Calculated properties

Q: What does N12 give for Sr2Ca2Si3GeN4 (Pm)?
A: The volume is 15.6 Å³ per atom.

Q: What does DFT-HSE06 give for substitutional bismuth on the germanium site in rhombohedral Cr2 Ge1 Se6 V1 (R3, no. 146) (1 in 4) (remark: doubtful: it includes the strain energy of another functional's geometry)?
A: The substitution energy is 0.03 eV.

Task: estimate the DFT (LDA) result for a sheet of SbSeCl (R-3m) (1 layer) (remark: doubtful).
Answer: ionization energy 6.75 eV

Task: estimate the DFT-PBEsol result for orthorhombic Ag6 Au3 Ni2 Rh1 (Cmmm, no. 65).
Answer: longitudinal speed of sound in a polycrystal 3.993 km/s, transverse speed of sound in a polycrystal 1.767 km/s and elastic Debye temperature 238.4 K

Task: estimate the DFT-HSE06 result for a neutral gold-on-palladium antisite (next to 10 Au and 2 Pd) in monoclinic Au7 Pd3 (C2/m, no. 12) (30-atom cell).
Answer: density of states within about 0.4 eV of the Fermi level 0.256 states/eV per atom

Task: estimate the DFT-PBEsol result for a neutral nickel self-interstitial in rhombohedral Ba2 La2 Ni1 O12 Te2 (R$\bar{3}$, no. 148) (38-atom cell).
Answer: net spin moment of the cell 4 μB and largest spin moment on one atom 1.275 μB

Task: estimate the MACE-MPA-0 (machine-learned potential) result for orthorhombic Hf1 Pd4 Ti1 (Cmmm, no. 65).
Answer: bulk modulus 146 GPa

Task: estimate the DFT-r2SCAN result for Ti substituting for Ta (site 3 of 3) in HfTa5C6 (C2/m) (1 in 15).
Answer: density of states within about 0.4 eV of the Fermi level 0.266 states/eV per atom

Q: What does DFT-HSE06 give for monoclinic Al2 Mo1 Ta2 W3 (Pm, no. 6)?
A: The transverse speed of sound in a polycrystal is 3.052 km/s and the elastic Debye temperature is 402.8 K.

Q: What does DFT-r2SCAN give for Y4Ni2SnGe4 (P-1)?
A: The lattice constant a is 4.244 Å, the lattice constant b is 7.060 Å and the lattice constant c is 8.017 Å.

Q: What does r2SCAN+D3(BJ) give for triclinic Nb1 Pt1 S2 Te2 (P1, no. 1)?
A: The theoretical band gap is 0.00 eV.

Task: estimate the DFT-PBEsol result for monoclinic F2 O4 Pb2 S1 (C2/c, no. 15).
Answer: volume 14.4 Å³ per atom
Measurements on it find a volume of 14.53 Å³/atom (diffraction).

Q: What does r2SCAN+SOC give for orthorhombic Bi1 Pd2 (Cmc2$_1$, no. 36) (remark: doubtful: it includes the strain energy of another functional's geometry)?
A: The formation energy is -0.17 eV per atom.

Q: What does DFT-PBEsol give for orthorhombic Ca2 Ga4 Ir1 Pd3 (C222, no. 21)?
A: The density of states within about 0.4 eV of the Fermi level is 0.429 states/eV per atom.

Task: estimate the DFT-r2SCAN result for substitutional mercury on the zinc site in orthorhombic Cd3 O4 Zn1 (Pmn2$_1$, no. 31) (1 in 4).
Answer: theoretical gap between filled and empty levels 0.097 eV

Q: What does DFT-r2SCAN give for a Ca-on-Sr substitution in tetragonal MoCoSr2O6 (substitution level 1/6) (remark: not the ground state)?
A: The net spin moment of the cell is 9 μB and the largest spin moment on one atom is 2.646 μB.